Simulation summary

orthorhombic InAl4P3As2 (Imm2) by HSE06 -> cell volume per atom 22.4 Å3/atom
trigonal K3LuTa2O8 (P-3m1) by PBEsol -> Voigt–Reuss–Hill shear modulus 23.79 GPa, Hill-averaged Young's modulus 60.42 GPa, C11 98.16 GPa, C12 28.15 GPa, C13 11.66 GPa
hexagonal ScInS2 (P63/mmc), (0001)-plane biaxial strain: -1.5% by N12 (remark: without LO-TO splitting) -> top zone-centre optical mode 375 cm-1
rhombohedral Hg3ZnSTe3 (R3m) by r2SCAN+D4 -> formation energy -0.26 eV/atom
Zn2SSe (P3m1), -0.5% biaxial strain in the (0001) plane by PBEsol -> wavenumber of the lowest-lying optical phonon at the Brillouin zone centre (negative if imaginary) 59.28 cm-1, mean κ_lat (T = 300 K) 17.37 W/(m K), lattice contribution to the thermal conductivity normal to the c axis at 300 K 17.72 W/(m K), phonon thermal conductivity along the c-axis at 300 K 16.66 W/(m K), mean κ_lat of the monoisotopic crystal at T = 300 K 18.21 W/(m K)
trigonal NbHfC (P3m1), using the NbWC cell parameters by PBEsol -> calculated bandgap 0.00 eV
tetragonal Ba2IrO4 (I4/mmm) by PET-MAD-S 1.6 (machine-learned potential) -> cell volume per atom 15.3 Å3/atom
monoclinic AlInGaBAs4 (Pm) by HSE06 -> formation energy -0.23 eV/atom
rhombohedral B5PAsSb3 (R3m), (10-10)-plane biaxial strain: -1.5% by CHGNet 0.3.0 (machine-learned potential) -> E(ε) − E(0) 3.186 meV per atom, avg. in-plane stress (+ = tension) -2.112 GPa
monoclinic InGaAs2O8 (C2) by LDA -> direction-averaged optical dielectric constant 3.058, n∞ (orientational average) 1.749
hexagonal ReIn (P6/mmm), using the MnIn cell parameters by PBEsol -> D(E) averaged from about 0.2 eV below to about 0.2 eV above EF 0.364 states/eV per atom
orthorhombic Hf5ZrGa2N2 (Amm2), using the ZrV5Ga2N2 cell parameters by r²SCAN -> D(E) averaged from about 0.2 eV below to about 0.2 eV above EF 0.511 states/eV per atom
rhombohedral MgAl2HfO6 (R3), using the MgSc2HfO6 cell parameters by DD-RSH-CAM -> calculated Eg^dir 7.257 eV
magnesium metagermanate ilmenite by r²SCAN -> cell length a 4.943 Å, unit cell dimension c 13.75 Å, D_calc 4.964 g cm⁻³, average nearest-neighbor distance ⟨dNN⟩ 1.894 Å, mean bond length at the Ge site for 6-fold coordination 1.906 Å; vs lab value: a = 4.936, c = 13.76 Å (ilmenite), density 4.97 g/cm³ (ilmenite)
Ti3S2Se4 (P3m1), -0.5% biaxial strain in the (0001) plane by LDA -> D(E) averaged from about 0.2 eV below to about 0.2 eV above EF 0.321 states/eV per atom, E(ε) − E(0) 0.556 meV per atom, avg. in-plane stress (+ = tension) -0.828 GPa
tetragonal HfPdGa2 (P4/mmm) by HSE06 -> Debye temperature from elastic constants 301.8 K
orthorhombic Rh3Ga (Fmmm) by WC -> calculated bandgap 0.00 eV
WHfMoO6 (P312) by PET-OMat-S (machine-learned potential) -> Voigt–Reuss–Hill shear modulus 87.16 GPa, Hill-averaged Young's modulus 229.3 GPa, C11 325.4 GPa, C12 167.5 GPa, C13 162.5 GPa, C33 247.3 GPa
hexagonal molybdenum dinitride (P-6m2), under 8 GPa pressure by PBEsol on HSE06 bands + spin-orbit coupling -> 300 K electron mobility averaged over x, y and z 847.5 cm2/V·s, basal-plane electron mobility at 300 K 986.0 cm2/V·s, electron mobility μe in the c direction at 300 K 570.5 cm2/V·s, hole mobility μh at 300 K (averaged over directions) 3224 cm2/V·s, basal-plane hole mobility at 300 K 2100 cm2/V·s, out-of-plane (c-axis) hole mobility at 300 K 5470 cm2/V·s
tetragonal SrZn2GaGe (I4mm) by HSE06 -> bulk elastic modulus 58 GPa
monoclinic RbNaZnS2 (C2/c) by BEEF-vdW -> calculated Eg^dir 2.393 eV
MgZn3SeTe2S (Pm) by TASK -> calculated bandgap 1.71 eV
monoclinic ZnCdSn2P2As2 (C2), ε_[001] = +1%, uniaxial by r2SCAN0 -> calculated bandgap 1.65 eV
hcp elemental iron, (11-20)-plane biaxial strain: -1.5% by HSE06 -> cell volume per atom 9.4 Å3/atom; vs lab value: unstrained Fe (Im-3m): volume 11.78 Å³/atom (diffraction)
monoclinic Cd2ZnHgTe4 (Pm) by PET-OMat-S (machine-learned potential) -> Voigt–Reuss–Hill shear modulus 14.89 GPa, Hill-averaged Young's modulus 39.25 GPa, ω_max(Γ) of the simulation cell 161.0 cm-1, formation energy referenced to the Pmc21 phases of CdHgTe2 and CdZnTe2 5.877 meV per atom, VRH Poisson's ratio 0.318, longitudinal wave speed cL in a polycrystal 3.052 km/s
orthorhombic LuAlTa2O8 (Imm2) by PBEsol (remark: doubtful: two programs disagree under PBEsol) -> hole effective mass mh* harmonically averaged over directions 3.090 m₀
Hf2In2N (R-3m) by HSE06 -> cell volume per atom 18.7 Å3/atom
Al2Ga2GeSb2Te (C2) by r2SCAN+D3(BJ) -> hole effective mass mh* harmonically averaged over directions 0.244 m₀, formation energy referenced to the I-42m phases of Ga4GeSb2Te and Al4GeSb2Te 2.110 meV per atom
orthorhombic Zn2Hg2SSeTe2 (Fmm2) by LDA -> cell volume per atom 26.6 Å3/atom
tetragonal Ta5Fe (P4/mmm), (100)-plane biaxial strain: -2.4% by PBEsol -> net magnetization 0.07 Bohr magnetons per atom
hexagonal CaCdSi (P63/mmc) by PET-OMat-S (machine-learned potential) -> bulk elastic modulus 48 GPa
monoclinic W2STeSe2 (Cm) by rVV10 (remark: doubtful: it relaxed to a cell whose proportions differ from the given one's by over 8%) -> formation energy -0.42 eV/atom